Computed values

When the neutral Si(C) defect (next to 2 C and 2 Si) in C₃Si [#115] ((001)-oriented, in-plane biaxial strain of +1%, supercell size 32 atoms) is calculated with WC, the calculated widest band gap in the vicinity of the Fermi level is 0.438 eV and the calculated energy gap between occupied and unoccupied states is 0.438 eV.

We ran LDA on a (100)-oriented surface of WAl₂ [#65] (3.7 Å thick) and found that its E_surf is 1.99 J/m^2.

When Ga₂CO [#156] is calculated with PBE, the D(E) averaged from about 0.2 eV below to about 0.2 eV above EF is 0.130 states/eV per atom, the GH is 57.94 GPa, the polycrystalline Young's modulus (Hill) is 151.2 GPa, the C11 is 222.9 GPa, the C12 is 127.9 GPa and the C13 is 68.34 GPa.

When Ga₆PNAs₃Sb [#8] is calculated with PET-MAD-S 1.6 (machine-learned potential), the K0 is 72 GPa.

When the neutral Sbᵢ defect in Al₄As₃Sb [#8] (32-atom supercell, +1.2% in-plane biaxial strain, (101̄0)-oriented in the ordered crystal's frame) is calculated with PBE, the calculated energy gap between occupied and unoccupied states is 0.000 eV.

When an atomically thin sheet of Si₃H [#164] (2 ML) is calculated with rev-vdW-DF2, the height difference Δz between the highest and lowest atoms is 21.51 Å and the mean layer spacing is 11.39 Å.

We ran PBE+D3(BJ) on the Si(B) defect (site 2 of 3) in Al₂B₃N₅ [#8] (Si doping level: 11.1%) and found that its calculated widest band gap in the vicinity of the Fermi level is 2.645 eV and its calculated energy gap between occupied and unoccupied states is 0.000 eV.

We ran PBEsol on RbGaSeTe [#69] and found that its volume per atom is 30.4 Å³/atom.

When HfTiSi4 [P2/c] is calculated with rVV10, the D(E) averaged from about 0.4 eV below to about 0.4 eV above EF is 0.334 states/eV per atom.

When a (100)-oriented surface of Ti₂GeSi₃ [#5] (6.3 Å thick) is calculated with PBE, the work function Φ is 4.03 eV.

We ran PBE+D3 on an atomically thin sheet of GeSSe [#10] (layer number N = 1) and found that its electron affinity χ is 5.52 eV.

When an atomically thin sheet of Bi₂Sb₄Se₉ is calculated with PBE+D3(BJ) (remark: doubtful: it includes the strain energy of another functional's geometry), the alloy formation energy referenced to the corresponding Bi₂Se₃ and Sb₂Se₃ sheets is -1.455 meV atom⁻¹.

We ran LDA on Pb substituting for In in InGaPSb [P3m1] (1 in 9) and found that its D(E) averaged from about 0.4 eV below to about 0.4 eV above EF is 0.210 states/eV per atom.

When the (11-20) surface of RbO3Br [R3m] (6.1 Å film) is calculated with PBE0@PBE, the calculated Eg is 6.85 eV.

When Co₂FeAl [#123] is calculated with rVV10, the magnetic moment per atom is 1.27 μB per atom. When Co2FeAl (L2_1 Heusler, partly disordered, Fm-3m) is measured, the saturation moment per atom is 1.323 μB (SQUID magnetometry).

We ran r2SCAN on SnSi₂ [#119] and found that its E_f is 0.15 eV atom⁻¹.